DFT results

PBE run on CaLa2HfZn4 (space group R-3m), +2% uniaxial strain parallel to [0001] finished: V/N = 24 A^3/atom
PBEsol run on Li2NbBiO6 (space group R-3), +1.6% (0001) biaxial strain finished: out-of-plane strain normal to (0001) = -1.496 %
PBE+U run on hexagonal perovskite Ba3Ir2NiO9 finished: largest local spin magnetic moment μ_spin = 1.810 μ_B
optB88-vdW run on Mn2SeTe (space group P-6m2) (remark: doubtful) finished: N(E) within ~0.2 eV of EF = 0.055 states/eV per atom
CHGNet 0.3.0 (machine-learned potential) run on Be4CuAl (space group F-43m) finished: V/N = 10 A^3/atom
HSE06@PBE run on wurtzite AlSb (space group P63mc), -4.5% biaxial strain in the (0001) plane finished: calculated direct gap Eg,dir = 1.853 eV [observed: unstrained AlSb (F-43m): smallest direct gap = 2.22 eV]
r2SCAN run on VWN2 (space group Imm2), -3% strain along the [100] axis, no transverse cell relaxation finished: mean NN distance = 2.104 angstrom, shortest N–neighbor distance in the first coordination shell = 2.104 angstrom, longest N bond length in the first coordination shell = 2.124 angstrom
r2SCAN run on In3GaP4 (space group Cm), -0.5% uniaxial strain parallel to [001] finished: a = 15.17 angstrom, b-axis lattice constant = 4.091 angstrom, unit-cell parameter c = 7.044 angstrom, volumetric mass density = 4.607 g/cc, mean NN distance = 2.458 angstrom, shortest In–neighbor distance in the first coordination shell = 2.507 angstrom
WC run on rutile NbO2 (space group P42/mnm) finished: N(E) within ~0.2 eV of EF = 0.495 states/eV per atom
PBE run on Sn3SiO8 (space group R-3), +3% uniaxial strain along [11-20], other dimensions held finished: strain energy Es = 9.963 meV/atom, σ (uniaxial, tension positive) = 10.29 GPa
MACE-MPA-0+D3(BJ) (machine-learned potential) run on InScO3 (space group R-3c) finished: V/N = 12 A^3/atom
PBE0@PBE run on corundum-type In2O3 (space group R-3c), -3% uniaxial strain parallel to [0001] finished: calculated direct gap Eg,dir = 3.478 eV [observed: unstrained In2O3 (Ia-3): optical gap = 3.7 eV]